Au2AsPO8 (C2) | DFT (PBEsol) | bulk modulus 28 GPa
orthorhombic intermetallic LaInGaAl₂ (Cmcm) | rev-vdW-DF2 | D(E) averaged from about 0.4 eV below to about 0.4 eV above E_F 0.474 states/eV per atom
beta-As₂Te₃, -0.8% biaxial strain in the (0001) plane | BEEF-vdW (remark: without LO-TO splitting) | highest Γ-point phonon frequency 196 cm⁻¹; vs measured: unstrained As2Te3 (R-3m): highest zone-centre phonon 198.3 cm⁻¹ (powder, 295 K, Raman scattering)
orthorhombic intermetallic TiPt₅ (Cmmm) | SevenNet-l3i5 (machine-learned potential) | bulk modulus 230 GPa
zircon-type VScO₄ | DFT (PBEsol) | computed energy gap 2.6 eV; vs measured: optical gap 3.49 eV (77 K, lowest band of the luminescence excitation spectrum)
orthorhombic gallium aluminum nitride (GaAl₄N₅) (Imm2), +1% uniaxial strain along [100], other dimensions held | PET-OMAD-S (machine-learned potential) | ΔE vs. the undeformed cell 1.173 meV/atom | uniaxial normal stress (compression negative) 3.566 GPa
orthorhombic K₂Rb₂SeS (Pmn2₁), +0.5% biaxial strain in the (010) plane | CAM-B3LYP | computed energy gap 5.7 eV
hexagonal vanadium selenide (VSe) (P6₃/mmc) | r2SCAN+SOC (remark: not the ground state) | D(E) averaged from about 0.2 eV below to about 0.2 eV above E_F 0.103 states/eV per atom | maximum site-projected spin moment 2.654 μ_B | magnitude of the largest atomic orbital magnetic moment 0.019 μ_B